DFT results

NiPt (P-3m1) was studied in DFT (PBEsol), where its E_form equals 0.06 eV per atom. As measured, NiPt (P4/mmm) has a formation enthalpy of -19 kJ/mol (298 K, calorimetry).